1. Rh2O3(II)-type aluminum oxide, substitutional P on the Al site (P_Al), 1 in 16: SCAN+rVV10 (remark: doubtful: it includes the strain energy of another functional's geometry) substitution energy E_sub 6.7 eV
2. L12 GaFe₃: r2SCAN meta-GGA unit cell dimension a 3.639 Å; vs experiment: a = 3.679 Å (diffraction)